Within MS-PBEl, ordered Rb0.5Na0.5AgSe (space group P-3m1, trigonal) is found to have a theoretical direct gap Eg,dir of 0.173 eV. Within PBEsol, ordered Zn1.5Cd0.5GaPN4 (space group P1, triclinic) is found to have a theoretical direct gap Eg,dir of 1.715 eV. ordered Mg0.8Zn0.2O (space group I4/mmm, tetragonal) (at 3 GPa) was studied in HSE06, where its theoretical direct gap Eg,dir equals 5.646 eV. ordered GaP0.25As0.5Sb0.25 (space group I-4, tetragonal) was studied in r2SCANh, where its theoretical direct gap Eg,dir equals 1.292 eV. Within HSE12s, ordered In0.2Ga0.4Al0.4Sb (space group I-4m2, tetragonal) is found to have a theoretical direct gap Eg,dir of 1.018 eV. Within HSE06, Fr2AgScBr2Cl4 (space group I4/mmm, tetragonal) is found to have a theoretical direct gap Eg,dir of 4.625 eV. Within B1WC, KCuCl2 (space group R-3m) (+1% biaxial strain in the (0001) plane) is found to have a theoretical direct gap Eg,dir of 4.964 eV. Fr2TlGaCl6 (space group Fm-3m, cubic) (on the lattice of Fr2TlInCl6) was studied in PBE0-1/3, where its theoretical direct gap Eg,dir equals 5.837 eV. ZnPb4Se2Te3 (space group I-4m2, tetragonal) was studied in HSE06, where its theoretical direct gap Eg,dir equals 1.052 eV. Cd5SSe3Te (space group R3m) (+2.4% uniaxial strain along [11-20]) was studied in SCAN, where its theoretical direct gap Eg,dir equals 0.191 eV. PbSnO3 (space group R-3, rhombohedral) was studied in HSEsol+SOC, where its theoretical direct gap Eg,dir equals 4.268 eV. When PbSnO3 (Fd-3m) is measured, the band gap is 2.8 eV (powder, UV-vis diffuse reflectance). Within evGW0@r2SCAN, GaO (space group Immm, orthorhombic) (at 2 GPa) is found to have a theoretical direct gap Eg,dir of 3.936 eV. Within PBEsol, MgPb2Sn2S5 (space group Imm2, orthorhombic) (on the lattice of MgPb2Sn2Se5) is found to have a theoretical direct gap Eg,dir of 0.470 eV. Within HSE06, Zn3Se2Te (space group P3m1) is found to have a theoretical direct gap Eg,dir of 1.535 eV. Within HSE06, ZnSc2SnN4 (space group I-4, tetragonal) is found to have a theoretical direct gap Eg,dir of 3.797 eV. Within rSCAN, ordered Cd0.5Zn0.5Se (space group Pmn2_1, orthorhombic) is found to have a theoretical direct gap Eg,dir of 1.289 eV. When Cd0.5Zn0.5Se (alloy, F-43m) is measured, the band gap is 2.1 eV (experimental value quoted from Adachi's 2009 compilation). Within HSE06, YAP (YAlO3) (-2.4% biaxial strain in the (001) plane) is found to have a theoretical direct gap Eg,dir of 7.068 eV. Ba2AsPS6 (space group R3) was studied in rVV10, where its theoretical direct gap Eg,dir equals 1.630 eV. AlBP2 (space group P3m1, trigonal) (-1% uniaxial strain along [11-20]) was studied in HSE06, where its theoretical direct gap Eg,dir equals 2.089 eV. Within r2SCAN+D3(BJ), SrAl2O4 (space group Pnma, orthorhombic) (on the lattice of CaAl2O4) is found to have a theoretical direct gap Eg,dir of 5.262 eV. Experimentally, unstrained SrAl2O4 (P21) has an optical gap of 6.5 eV (onset of fundamental absorption in VUV spectra). Within HSE06, 2H-CuAlO2 (space group P63/mmc) (-1.2% biaxial strain in the (11-20) plane) is found to have a theoretical direct gap Eg,dir of 3.922 eV. Within M08-SO, AuIn2AsTe2 (space group I-4m2, tetragonal) is found to have a theoretical direct gap Eg,dir of 0.970 eV. KHBr2 (space group C2/c) (on the lattice of KHI2) was studied in DD-RSH-CAM, where its theoretical direct gap Eg,dir equals 7.894 eV. ordered SnS1.5Se0.5 (space group Ima2, orthorhombic) (-2% biaxial strain in the (001) plane) was studied in HSE06, where its theoretical direct gap Eg,dir equals 1.460 eV. Within evGW@r2SCAN, Sc2OSeF2 (space group R-3m) is found to have a theoretical direct gap Eg,dir of 4.451 eV. Within HSE06, La2Mn2O3Te2 (space group I4/mmm) is found to have a theoretical direct gap Eg,dir of 2.531 eV and a maximum local spin moment of 4.229 μ_B. Within HSE06, NaYOsH6 (space group F-43m, cubic) is found to have a theoretical direct gap Eg,dir of 4.130 eV, a polycrystalline shear modulus in the Voigt-Reuss-Hill approximation of 49.13 GPa, an E_VRH of 120.6 GPa, a stiffness matrix element C11 of 141.1 GPa, a stiffness matrix element C12 of 39.87 GPa and a stiffness matrix element C44 of 48.16 GPa. SnN3Cl (space group P2_1/m, monoclinic) was studied in HSE06, where its theoretical direct gap Eg,dir equals 3.061 eV. Within B3PW91, Y3Sc2GaN6 (space group Cmmm, orthorhombic) is found to have a theoretical direct gap Eg,dir of 1.753 eV. Within DD-r2SCANH, AlSI (space group C2/m, monoclinic) is found to have a theoretical direct gap Eg,dir of 3.584 eV. HgGa4Bi4Se (space group R3m, rhombohedral) was studied in HSEsol+SOC (remark: doubtful: the gap is so narrow that the bands may be crossed or inverted), where its theoretical direct gap Eg,dir equals 0.020 eV. Within PBEsol, ordered In0.5Al2.5N2As (space group R3, rhombohedral) (+2.4% biaxial strain in the (0001) plane) is found to have a theoretical direct gap Eg,dir of 1.343 eV.